Within GGA-PBE, La$_{3}$Ni$_{20}$P$_{6}$ (Fm$\bar{3}$m) is found to have a maximum local spin moment of 0.000 μ_B.
Within GGA-PBE, Ti$_{2}$Ga (P6$_{3}$/mmc) is found to have a DOS within ~0.2 eV of E$_{F}$ of 1.235 states/eV per atom, an intraband plasma frequency ω$_{p}$ (isotropic average) of 3.479 eV, a ħω_p,ab of 2.718 eV, an ω$_{p}$ ∥ c of 4.641 eV, a product of resistivity and electron mean free path, averaged over directions of 10.42 10⁻¹⁶ Ω m² and a resistivity–mean free path product in the basal plane of 15.23 10⁻¹⁶ Ω m².
Pb2TiReO6 (Fm-3m) was studied in WC, where its DOS within ~0.2 eV of E$_{F}$ equals 0.425 states/eV per atom.
Pb$_{6}$PAs$_{3}$ (R$\bar{3}$m) ((0001) biaxial strain, ε = +1.5%) was studied in GGA-PBEsol, where its lattice parameter along the a axis equals 9.744 Å, its c-axis lattice parameter equals 11.87 Å, its ρ equals 7.652 g/cm^3, its average nearest-neighbor distance equals 2.937 Å, its shortest As–X distance (X in the first shell) equals 2.963 Å and its longest As–X distance (X = first-shell neighbor) equals 3.012 Å.
Within GGA-PBEsol, Pb$_{7}$SnS$_{4}$Se$_{4}$ (Cmmm) ((100) biaxial strain, ε = -1.5%) is found to have a mean atomic volume of 26.3 Å^3/atom.
Within GGA-PBE, MgZn$_{2}$O$_{3}$ (P3m1) (external pressure of 2 GPa) is found to have a lattice parameter along the a axis of 3.254 Å, a c-axis lattice parameter of 7.928 Å, a ρ of 4.639 g/cm^3 and an average nearest-neighbor distance of 1.985 Å.
Rh$_{5}$Ga$_{2}$As (Pbam) was studied in GGA-PBE, where its DOS within ~0.4 eV of E$_{F}$ equals 0.541 states/eV per atom.
Ca$_{2}$SbF (R$\bar{3}$m) was studied in GLLB-SC, where its effective mass of electrons equals 0.49 m_0.
CuAl2B6 (C2/m) was studied in PW91 (remark: doubtful: it includes the strain energy of another functional's geometry), where its ΔE$_{f}$ equals 0.03 eV per atom.
Fe$_{3}$Co$_{2}$Ni (Cmmm) (uniaxial [100] strain of -3%) was studied in GGA-PBEsol, where its longest Fe–X distance (X = first-shell neighbor) equals 3.159 Å and its average Poisson strain equals 1.217 %.
Zn$_{4}$S$_{3}$Te (P3m1) was studied in GGA-PBEsol, where its lowest zone-center optical phonon frequency (negative if imaginary) equals 35.05 cm-1.
α-molybdenum disilicide (I4/mmm) was studied in PET-MAD-S 1.6 (machine-learned potential), where its lowest zone-center optical phonon frequency (negative if imaginary) equals 271.8 cm-1.
Within GW (G0W0 from PBE), rutile GeO2 (P42/mnm) (+2.4% biaxial strain in the (001) plane) is found to have a calculated band-gap energy of 3.38 eV. When unstrained GeO2 (rutile, P42/mnm) is measured, the band gap is 4.68 eV (10 K, optical absorption).
Within EAM (force field), Zr3Cu (Pm-3m) is found to have a mean atomic volume of 20.0 Å^3/atom.
Within PBE+D3(BJ), GaSbSeTe2 (R3m) is found to have a calculated band-gap energy of 0.00 eV.
Sr2RuZrO6 (P4/mmm) (at 8 GPa) was studied in r²SCAN, where its DOS within ~0.2 eV of E$_{F}$ equals 0.186 states/eV per atom.
Ag$_{2}$TaNbO$_{6}$ (P4/m) was studied in GGA-PBEsol, where its mean atomic volume equals 12.0 Å^3/atom.
Ga$_{2}$SbPAs$_{2}$ (I$\bar{4}$m2) was studied in PET-OMat-S (machine-learned potential), where its lowest zone-center optical phonon frequency (negative if imaginary) equals 39.74 cm-1.
Within GGA-PBEsol, Ba$_{3}$ZrTi$_{2}$O$_{9}$ (Pmm2) (+2% [001] uniaxial strain, lateral dimensions fixed) is found to have a strain energy per atom of 2.622 meV/atom and a stress along the uniaxial loading direction (positive for tension) of 3.355 GPa.
Ru$_{4}$PbSi$_{3}$ (R3) was studied in MACE-MPA-0 (machine-learned potential), where its mean atomic volume equals 15.0 Å^3/atom.
MgZnO$_{2}$ (Pmc2$_{1}$) was studied in rigid-ion Morse (force field) (remark: without LO-TO splitting), where its highest-frequency Γ mode without LO–TO splitting equals 641 cm-1.
Within GGA-PBEsol, MnRu6Al (P4/mmm) is found to have a magnetization M of 0.10 μ_B/atom.
Within r²SCAN, CuNi$_{2}$O$_{4}$ (Fd$\bar{3}$m) is found to have a magnetization M of 0.14 μ_B/atom.
Cu3Au-type TiZn$_{3}$ was studied in GGA-PBEsol, where its mean atomic volume equals 14.4 Å^3/atom. Measurements on TiZn3 (Pm-3m) find a volume of 15.20 Å³/atom (diffraction).